Simulation summary

Cd2HgTe3 (space group Pmn21), (100) surface, 9.2 Å film by r2SCAN+rVV10 -> surface formation energy 0.32 J/m^2
Ti4BiN2S (space group P-6m2) by DFT (r2SCAN) -> average DOS within approximately ±0.4 eV of the Fermi level 0.499 states/eV per atom
trigonal HgAlSCl (space group No. 156) by MACE-MPA-0 (machine-learned potential) -> lowest q = 0 optical phonon frequency ν_opt (minus sign if imaginary) 13.96 cm-1
orthorhombic hafnium nickel germanide HfNiGe (space group No. 62), (010) facet, 9.6 Å film by DFT (r2SCAN) -> ⟨dNN⟩ 2.452 Å, height difference between the highest and lowest nuclei in the film 8.140 Å, smallest interatomic separation 2.341 Å
Cd4ZnTe5 (space group Cm), (010) surface, 6.8 Å film by hybrid DFT (HSE06) -> calculated smallest valence-to-conduction band gap at the same k-point 2.308 eV [experiment: bulk Cd4ZnTe5 (alloy, F-43m): band gap = 1.57 eV (300 K, optical transmission cut-on)]
cubic intermetallic Mn₂CoGa (space group No. 216), Ti-on-Co substitution, 25% Ti by DFT (r2SCAN) (remark: doubtful) -> average DOS within approximately ±0.4 eV of the Fermi level 0.638 states/eV per atom, spin polarization ratio near the Fermi energy -32.96 %, total magnetization of the cell 28.44 μB, largest on-site spin moment 3.622 μB
In4Ga3P6As (space group Cm) by HISS -> calculated largest Eg near the Fermi energy 1.413 eV, calculated HOMO-LUMO gap 1.413 eV
rhombohedral intermetallic Ag₂Cu₂In (space group No. 166) by DFT-PBEsol (remark: without LO-TO splitting) -> maximum zone-center phonon frequency (no LO-TO splitting) 235 cm-1